With r2SCAN+rVV10, we obtain for romarchite (tin monoxide) a mean atomic volume of 17 Å3/atom. Experimentally, it has a volume of 17.46 Å³/atom (diffraction).

With r2SCAN+D4, we obtain for Ta2AgF12 [No. 2] a mean atomic volume of 14 Å3/atom. Measurements on Ta2AgF12 (P-1) find a volume of 14.84 Å³/atom (diffraction).

With r2SCAN meta-GGA, we obtain for TaGaCa2O6 [No. 11] a mean atomic volume of 12 Å3/atom.

Calculations on Rh4La2CaGe3 [No. 115] with r2SCAN meta-GGA yield a mean atomic volume of 20 Å3/atom.

Calculations on Pd3Sc5 [No. 193] with DFT (PBEsol) yield a mean atomic volume of 19 Å3/atom.

Calculations on Hf3TiC4 [R-3m] with r2SCAN meta-GGA yield a mean atomic volume of 12 Å3/atom.

Calculations on FeAg7K24F48 [No. 2] with r2SCAN meta-GGA yield a mean atomic volume of 16 Å3/atom.

Calculations on Sc30NS42 [No. 6] (no spin) with r2SCAN meta-GGA yield a mean atomic volume of 19 Å3/atom.

Calculations on Mg5Sc7 [No. 8] with r2SCAN meta-GGA yield a mean atomic volume of 24 Å3/atom.

With r2SCAN meta-GGA, we obtain for dicalcium germanide (Ca2Ge) [No. 62] a mean atomic volume of 28 Å3/atom. Experimentally, Ca2Ge (P63mc) has a volume of 31.39 Å³/atom (diffraction).

Calculations on Pb31CaSe32 [No. 221] with r2SCAN+rVV10 yield a mean atomic volume of 29 Å3/atom.

Calculations on Li3Nd3W2O12 [Ia-3d] with r2SCAN meta-GGA yield a mean atomic volume of 12 Å3/atom.